{"formula": "tetragonal Co₂NiAl₃", "sg": "P4/mmm", "xc": "r²SCAN+rVV10", "DOS near EF (about ±0.2 eV) [states/eV per atom]": 0.556}
{"formula": "orthorhombic TaW₃Mo₄", "sg": "Immm", "case": "(010) slab, 11.2 Å thick film", "xc": "hybrid DFT (HSE06)", "DOS near EF (about ±0.2 eV) [states/eV per atom]": 0.498}
{"formula": "monoclinic Hf₃VS₂Se₆", "sg": "Cm", "xc": "PBEsol+DMFT", "long-time d-shell moment in the paramagnet (maximum over sites) [Bohr magnetons]": 1.262, "maximum instantaneous local moment of a d shell [Bohr magnetons]": 2.008}
{"formula": "Cd3SSe2", "sg": "P63mc", "xc": "hybrid DFT (HSE06)", "calculated Eg^dir [eV]": 1.615}
{"formula": "orthorhombic MnFeB₂", "sg": "Amm2", "case": "(010) slab, 5.8 Å thick film", "xc": "HISS", "DOS near EF (about ±0.2 eV) [states/eV per atom]": 0.141, "DOS spin polarization near EF [%]": 41.08, "max. atomic spin moment ms [Bohr magnetons]": 3.844}
{"formula": "tetragonal Hf₄ZrCo₅", "sg": "P4/mmm", "case": "(110) slab, 8.8 Å thick film", "xc": "hybrid DFT (HSE06)", "calculated electronic band gap [eV]": 0.0}
{"formula": "LiAlH4", "sg": "I41/a", "case": "(001) surface, 5.2 Å film", "xc": "DFT (r2SCAN)", "VBM depth below vacuum [eV]": 6.8}
{"formula": "hexagonal BaPtZn", "sg": "P6̄m2", "case": "(112̄0) slab, 4.4 Å thick film", "xc": "hybrid DFT (HSE06)", "remark": "doubtful", "DOS near EF (about ±0.2 eV) [states/eV per atom]": 0.345}
{"formula": "monoclinic La₄Sn₂O", "sg": "P2₁/m", "xc": "DFT (r2SCAN)", "unit-cell edge length a [angstrom]": 6.755, "b-axis length [angstrom]": 6.959, "c-axis lattice parameter [angstrom]": 9.707}
{"formula": "SnTiO3", "sg": "P21/m", "case": "(010) surface, 3.7 Å film", "xc": "r²SCAN+rVV10", "surface energy [J m-2]": 0.6}
{"formula": "rhombohedral Pt₃Cu₄", "sg": "R3", "xc": "DFT (PBEsol)", "bulk modulus K [GPa]": 214}
{"formula": "monoclinic Y₄AlSiNO₈", "sg": "P2₁/c", "case": "C_{N}, 1 out of 4", "xc": "hybrid DFT (HSE06)", "unit-cell edge length a [angstrom]": 7.633, "b-axis length [angstrom]": 10.40, "c-axis lattice parameter [angstrom]": 10.83, "average of the 2 shortest interatomic distances from the doping site [angstrom]": 1.838, "relative variation of the volume per atom [%]": 0.545}
{"formula": "orthorhombic La₂Zr₂BiSb", "sg": "Fmm2", "xc": "DFT (r2SCAN)", "bulk modulus K [GPa]": 71}
{"formula": "orthorhombic NiAu₅Cu₆", "sg": "Cmmm", "case": "(010) slab, 5.8 Å thick film", "xc": "DFT (r2SCAN)", "nearest-neighbor distance averaged over all atoms [angstrom]": 2.579, "distance between the top and bottom atomic planes of the slab [angstrom]": 4.044, "shortest nearest-neighbor distance [angstrom]": 2.512}
{"formula": "monoclinic AgGeSiP₃", "sg": "Cm", "case": "(010) slab, 3.8 Å thick film", "xc": "DFT (r2SCAN)", "VBM depth below vacuum [eV]": 5.4}
{"formula": "MgLaPdSi2", "sg": "I-4m2", "case": "(100) surface, 10.4 Å film", "xc": "DFT (LDA)", "DOS near EF (about ±0.2 eV) [states/eV per atom]": 0.418}
{"formula": "ZrNi4In", "sg": "F-43m", "case": "Co substituting for Ni, 1 in 16", "xc": "DFT (r2SCAN)", "unit-cell edge length a [angstrom]": 6.858, "average of the 6 shortest interatomic distances from the doping site [angstrom]": 2.418, "relative variation of the volume per atom [%]": -0.166}
{"formula": "rhombohedral Li₂TeI₆", "sg": "R3̄", "case": "isolated sheet, 2 monolayers", "xc": "HSE12s", "calculated electronic band gap [eV]": 2.7}
{"formula": "orthorhombic lithium peroxide (LiO)", "sg": "Pnma", "case": "(110) slab, 7.9 Å thick film", "xc": "hybrid DFT (HSE06)", "calculated electronic band gap [eV]": 4.2, "expt.": "bulk LiO (P63/mmc): optical gap = 3.0 eV (powder, 295 K, UV/Vis diffuse reflectance)"}
{"formula": "rhombohedral CdInSbSe", "sg": "R3m", "case": "(112̄0) slab, 13.4 Å thick film", "xc": "DFT (LDA)", "remark": "doubtful: it includes the strain energy of another functional's geometry", "surface energy [J m-2]": 0.4}
{"formula": "dolomite-type MnB₂SnO₆", "case": "Sn_{Mn}×, supercell size: 40 atoms", "xc": "DFT (r2SCAN)", "calculated largest Eg near the Fermi energy [eV]": 2.497, "calculated energy gap between occupied and unoccupied states [eV]": 2.497}
{"formula": "Ti3Nb2Ru5", "sg": "P2/m", "xc": "PET-OMAD-S (machine-learned potential)", "mean atomic volume [A^3/atom]": 15}
{"formula": "LiSrBO3", "sg": "P21/c", "case": "Si substituting for B, 1 in 4", "xc": "hybrid DFT (HSE06)", "substitutional energy [eV]": 2.0}
{"formula": "rhombohedral CsAcSSe", "sg": "R3m", "case": "(112̄0) slab, 6.7 Å thick film", "xc": "hybrid DFT (HSE06)", "surface energy [J m-2]": 0.6}
{"formula": "MgZn3SSe3", "sg": "P3m1", "case": "(11-20) surface, 4.0 Å film", "xc": "hybrid DFT (HSE06)", "E_vac − E_CBM [eV]": 2.9}
{"formula": "Tb2Ni2Sn", "sg": "P4/mbm", "xc": "PBEsol+SOC", "magnetic moment [Bohr magnetons per atom]": 2.4}
{"formula": "hexagonal Ti₆ZnBi", "sg": "P6̄m2", "case": "Pb_{Bi}, 1 out of 6", "xc": "r²SCAN+SOC", "remark": "doubtful: it includes the strain energy of another functional's geometry", "substitutional energy [eV]": -0.1}
{"formula": "monoclinic zirconia", "sg": "P2₁/c", "case": "(110) slab, 10.9 Å thick film", "xc": "hybrid DFT (HSE06)", "calculated electronic band gap [eV]": 5.3, "expt.": "bulk ZrO2 (P21/c): band gap = 5.5 eV"}
{"formula": "L21 TaCo₂Al", "case": "(110) slab, 8.3 Å thick film", "xc": "PBEsol+DMFT", "long-time d-shell moment in the paramagnet (maximum over sites) [Bohr magnetons]": 0.318, "maximum instantaneous local moment of a d shell [Bohr magnetons]": 1.447, "quasiparticle mass enhancement": 1.462}
{"formula": "tetragonal Fe₅CoPt₂", "sg": "I4/mmm", "case": "V_{Pt}×, supercell size: 32 atoms", "xc": "DFT (r2SCAN)", "DOS near EF (about ±0.4 eV) [states/eV per atom]": 0.779, "DOS spin polarization near EF [%]": -66.27, "total spin magnetic moment of the cell [Bohr magnetons]": 67.83, "max. atomic spin moment ms [Bohr magnetons]": 2.993}
{"formula": "orthorhombic MgZn₃SeTe₃", "sg": "Pmm2", "xc": "GW (G0W0 from r²SCAN)", "calculated electronic band gap [eV]": 2.6}
{"formula": "Ta2Mn3Si", "sg": "P63/mmc", "xc": "HISS", "calculated electronic band gap [eV]": 0.0}